Calculated properties

ScTi3N4 in Cmmm by r²SCAN => volume 9.9 Å³/atom
Bi2MnScO6 in P21/c by r²SCAN => volume 12.5 Å³/atom
PtSi3P2 in P1 by r²SCAN => volume 17.1 Å³/atom
YZrNi2 in Amm2 by r²SCAN => volume 18.1 Å³/atom
Zr5Ge2Te4 in R-3m by r²SCAN+D4 => volume 24.6 Å³/atom
BiAl(BO3)2 in C2 by PBE0 => volume 14.4 Å³/atom
BiScS2 in C2/c by r²SCAN+rVV10 => volume 24.4 Å³/atom
VNiAs in Pnma by r²SCAN => volume 13.2 Å³/atom
Ca4InO5 in I4/m by r²SCAN+rVV10 => volume 13.9 Å³/atom
Zr2C in R-3m by vdW-DF-cx => volume 16.8 Å³/atom
Zr4AsTe5 in C2/m by r²SCAN+rVV10 => volume 27.2 Å³/atom
MgHf3O in Cmcm by r²SCAN => volume 17.8 Å³/atom
ZrSiTe in P4/nmm by rev-vdW-DF2 => volume 21.8 Å³/atom [measured: volume = 21.58 Å³/atom (diffraction)]
Rh3Cu in R-3m by r²SCAN => volume 13.3 Å³/atom
Sc3Pt4Zn in P4/mmm by r²SCAN => volume 16.8 Å³/atom
Y5Cu2Bi in I4/mcm by r²SCAN => volume 25.9 Å³/atom
Sr5Bi3N in I4/mcm by r²SCAN+rVV10 => volume 33.4 Å³/atom
BiScO4 in P2/c by HSE06 => volume 12.5 Å³/atom
Nb3AlB8 in P6/mmm by r²SCAN => volume 9.1 Å³/atom
Ca3ZnAl4O10 in Pca21 by r²SCAN => volume 12.7 Å³/atom
P2-NaCoO2 in P63/mmc by r²SCAN+rVV10 => volume 9.2 Å³/atom
Sr10Fe10O29 in Pmmm by r²SCAN+U => volume 11.7 Å³/atom
Y3HfN4 in C2/m by r²SCAN => volume 13.7 Å³/atom
Y2TiN2 in R-3m by r²SCAN => volume 15.7 Å³/atom
AuInSe2 in I-42m by r²SCAN => volume 28.9 Å³/atom
Ta2NiAs in P21/m by r²SCAN => volume 15.2 Å³/atom
orthorhombic SrNi2P2 by r²SCAN => volume 16.3 Å³/atom
H-LaBO3 in P21/m by HSE06+D3 => volume 12.5 Å³/atom [measured: volume = 12.86 Å³/atom (diffraction)]
Zn3Ga2Se6 in Cm by HSE06 => volume 24.3 Å³/atom
Bi24O33(AsO4)2 in P222 by r²SCAN => volume 16.3 Å³/atom
CaZnGe in P63/mmc by r²SCAN => volume 21.6 Å³/atom
Zr3BeN in Cmcm by r²SCAN => volume 16.2 Å³/atom